First-principles data

Formula	Space group	System	Theory	Remark	Result	experiment
double perovskite barium nickel tungstate	-	-	DFT (PBE)	-	magnetization M 0.20 Bohr magnetons per atom	-
Ge3Si3N8	P-6	+1% biaxial strain parallel to (0001)	PET-OMAD-S (machine-learned potential)	-	elastic strain energy 3.161 meV atom⁻¹; mean in-plane normal stress in the tension-positive convention 4.410 GPa	-
PtMo3Te8	Pmm2	-	optB86b-vdW	doubtful: it includes the strain energy of another functional's geometry	E_f -0.14 eV per atom	-
Pt7PdGeSi7	Pm	+0.75% strain applied along the [001] axis	r2SCAN meta-GGA	-	atomic volume 15.3 A^3/atom	-
InGaN2	R3m	+0.75% biaxial strain parallel to (0001)	GFN1-xTB (tight binding)	-	atomic volume 15.1 A^3/atom	-
Ti2TaAl3	P4/mmm	-	DFT (PBE)	doubtful: it includes the strain energy of another functional's geometry	E_f -0.33 eV per atom	-
In2PAs	P-4m2	-1.5% biaxial strain parallel to (001)	DFT (PBE)	-	wavenumber of the lowest-lying optical phonon at the Brillouin zone centre (negative if imaginary) 55.64 cm-1	-
RuCoMnNi	Pmmm	-	MACE-MPA-0 (machine-learned potential)	without LO-TO splitting	ω_max(Γ) 232 cm-1	-
In2TeS	Fmmm	-	PBE+D2	-	theoretical band gap 0.00 eV	-
tetragonal zirconium dioxide	-	+3% biaxial (110) strain at constant perpendicular cell length	GW (G0W0@PBE)	-	theoretical min. direct gap 5.440 eV	ZrO2 (tetragonal, P42/nmc): smallest direct gap 5.87 eV (film, nanostructure, 5 nm layers in Al2O3 nanolaminate, Al2O3 absorption subtracted, optical transmission and reflection)
GaAlB2N4	P3m1	-	r2SCAN meta-GGA	-	theoretical band gap 0.00 eV	-
Mo2Co3Ni3	P4mm	-	SevenNet-0 (machine-learned potential)	-	wavenumber of the lowest-lying optical phonon at the Brillouin zone centre (negative if imaginary) 129.4 cm-1	-
antimony(III) telluride	R-3m	+2% biaxial strain parallel to (0001)	PBEsol+D3(BJ)	-	atomic volume 31.2 A^3/atom	unstrained Sb2Te3 (R-3m): volume 31.97 Å³/atom (302 K, diffraction)
Ga3AlN4	P3m1	-	GLLB-SC	-	conduction-band effective mass 0.24 m_0	-
NbSiO4	Cmmm	-	DFT (PBE)	-	atomic volume 9.9 A^3/atom	-
Al5BN6	P3m1	P = 5 GPa	r2SCAN meta-GGA	-	atomic volume 9.5 A^3/atom	-